First-principles data

Formula & Symmetry & System & experimental value & Functional & Result \\
\hline
orthorhombic Rb2Hg3Se2S2 & Pbcn, orthorhombic & - & - & DFT-r2SCAN & volume 30 Å³ per atom \\
monoclinic BiSbB6O12 & P2, monoclinic & - & - & r2SCANh & computed band gap 5.1 eV \\
tetragonal Li2SrO & P4/nmm, tetragonal & (110) face & - & DFT-r2SCAN & surface energy 0.5 J/m² \\
tetragonal CoNiSi4 & I41/amd, tetragonal & (112) face, spin-unpolarized & - & DFT-r2SCAN & surface energy 1.5 J/m² \\
rhombohedral PtTe & R-3m, rhombohedral & - & volume 22.65 Å³/atom (diffraction) & r2SCAN+D4 & volume 24 Å³ per atom \\
Ge3SiS8 & Cc & - & - & DD-RSH-CAM with spin-orbit coupling & computed band gap 3.5 eV \\
monoclinic HfNbO3N & P21, monoclinic & - & - & DFT-r2SCAN & computed band gap 2.9 eV \\
rhombohedral Mg2IrTcO6 & R3, rhombohedral & - & - & DFT-r2SCAN & shear modulus 72 GPa; Young's modulus 194 GPa \\
monoclinic lanthanum gallium garnet (La3Ga5O12) & C2, monoclinic & - & - & DFT-HSE06 & volume 14 Å³ per atom \\
ordered inverse spinel magnesium gallate & P4122, tetragonal & - & - & DFT-HSE06 & computed least direct gap 4.90 eV; computed band gap with spin-orbit coupling 4.76 eV \\
triclinic BaSrPbSi3O9 & P-1, triclinic & temperature: 300 & - & DFT-HSE06 & lattice thermal conductivity in HSE06 at 300 K in the best direction 2.41 W/(m K); mean lattice thermal conductivity with one isotope of each element at 300 K by the Boltzmann equation in HSE06 1.65 W/(m K); share of the heat-carrying phonons' scattering that is by four-phonon collisions at 300 K by the Boltzmann equation in HSE06 9.1 %; free path beyond which half of the heat is carried at 300 K by the Boltzmann equation in HSE06 27.8 nm; lattice thermal conductivity along a at 300 K by the Boltzmann equation in HSE06 1.78 W/(m K); lattice thermal conductivity along b at 300 K by the Boltzmann equation in HSE06 1.16 W/(m K) \\
cubic ordered In0.25Al0.75N & P-43m, cubic & temperature: 300 & - & DFT-HSE06 & lattice thermal conductivity along c at 300 K by the Boltzmann equation in HSE06 103.14 W/(m K) \\
Tb4Ga2O9 & P21/c & - & - & DFT-r2SCAN & shear modulus 64 GPa; Young's modulus 165 GPa \\
cubic Ca6Pb2ON & Fm-3m, cubic & gap: HSE06, wavelength: 365, period: 100, width: 30, height: 150 & - & Meep, on r2SCAN & wire-grid extinction ratio at 365 nm 22.7 dB; wire-grid transmittance at 365 nm 69 % \\
orthorhombic scandium monocarbide (ScC) & Pmmn, orthorhombic & - & - & DFT-PBEsol & bulk modulus 159 GPa \\
rhombohedral Mg2Ti3N5 & R-3m, rhombohedral & - & - & DFT-r2SCAN & resistivity times mean free path 27.0 10⁻¹⁶ Ω m²; resistivity times mean free path, along the best axis 18.2 10⁻¹⁶ Ω m²; resistivity times mean free path, along the worst axis 933.0 10⁻¹⁶ Ω m²; spin polarisation of the current, negative for the minority spin 0.00 % \\
orthorhombic CaNiGe2 & Cmcm, orthorhombic & - & - & DFT-r2SCAN & net magnetic moment 0.0 μB per atom \\
CuPt-ordered InAs0.5P0.5 & - & - & - & r2SCAN+rVV10 & density 5.20 g/cm³; energy above competing phases 6 meV/atom; cohesive energy 3.33 eV/atom \\
hexagonal ScHf3B8 & P6/mmm, hexagonal & - & - & DFT-r2SCAN & formation energy -1.1 eV per atom \\
KVMoO6 & Cm & - & - & r2SCAN+rVV10 & volume 14 Å³ per atom \\
triclinic Ag3CuSi2Te6 & P1, triclinic & - & - & r2SCAN's bands fitted to HSE06's (with spin-orbit coupling) & band gap of the bands used, in HSE06 with spin-orbit coupling 0.76 eV \\
tetragonal ScIn(PO4)2 & I-4m2, tetragonal & - & - & DFT-r2SCAN & lattice thermal conductivity along a at 300 K by the Boltzmann equation in r2SCAN 8.78 W/(m K); lattice thermal conductivity along b at 300 K by the Boltzmann equation in r2SCAN 8.78 W/(m K); lattice thermal conductivity along c at 300 K by the Boltzmann equation in r2SCAN 11.16 W/(m K); free path beyond which half of the heat is carried at 300 K by the Boltzmann equation in r2SCAN 29.9 nm; mean lattice thermal conductivity with one isotope of each element at 300 K by the Boltzmann equation in r2SCAN 9.59 W/(m K); share of the heat-carrying phonons' scattering that is by four-phonon collisions at 300 K by the Boltzmann equation in r2SCAN 5.3 % \\
Ag3AsO4 & P-43n & - & band gap 1.55 eV (powder, diffuse reflectance), optical gap 1.55 eV (from a Tauc plot for direct transitions, at an unstated temperature, by diffuse reflectance, on a powder) & DFT-HSE06 & computed least direct gap 1.38 eV; computed band gap with spin-orbit coupling 1.22 eV \\
orthorhombic Cs2ZnTe2 & Ibam, orthorhombic & - & - & r2SCAN+rVV10 & net magnetic moment 0.0 μB per atom \\